- Fe2W Laves phase: LDA (VWN) density of states within about 0.4 eV of the Fermi level 1.251 states/eV per atom, spin polarisation near the Fermi level 5.33 %, largest spin moment on one atom 0.840 μB
- In3GaN4 (space group P3m1), Si substituting for N (site 2 of 4), 1 in 16: rSCAN (remark: doubtful: it includes the strain energy of another functional's geometry) substitution energy 3.83 eV
- Sr2MnTeO6(100) surface (space group I4/m), 5.6 Å thin film: hybrid DFT (HSE06) (remark: not the ground state) electron affinity 3.82 eV
- CaMg2Ir(010) surface (space group Cmcm), 10.2 Å thin film: r²SCAN+SOC (remark: doubtful) density of states within about 0.2 eV of the Fermi level 0.487 states/eV per atom
- BaSr3Pd (space group Pm-3m), Ag_{Pd} defect, Ag doping level: 25%: hybrid DFT (HSE06) density of states within about 0.4 eV of the Fermi level 0.723 states/eV per atom
- D022 TaPd3 (space group I4/mmm), Sc substituting for Pd (site 1 of 2), 1 in 27: optB88-vdW density of states within about 0.4 eV of the Fermi level 0.477 states/eV per atom
- FeCoPtNi(100) surface (space group I-4m2), 5.5 Å thin film: HISS calculated band gap 0.00 eV
- Y2Ni3Cu (space group P63/mmc), Cu_{Y}^{0} defect, supercell of 36 atoms: hybrid DFT (HSE06) density of states within about 0.4 eV of the Fermi level 0.387 states/eV per atom
- TaCo3 (space group P63/mmc), Rh_{Co} defect, site fraction 1/18: DFT (r2SCAN) density of states within about 0.4 eV of the Fermi level 0.868 states/eV per atom
- WRu3Ge4 (space group R3), V_{W}^{0} defect, relative to the pure elements, supercell of 32 atoms: DFT (r2SCAN) formation energy -0.49 eV
- Sn3SiO8 (space group P3): rigid-ion Morse (force field) bulk modulus 50 GPa
- wurtzite indium antimonide (space group P63mc): PBEsol0 volume 33.7 Å³ per atom; vs measured: InSb (F-43m): volume 33.98 Å³/atom (diffraction)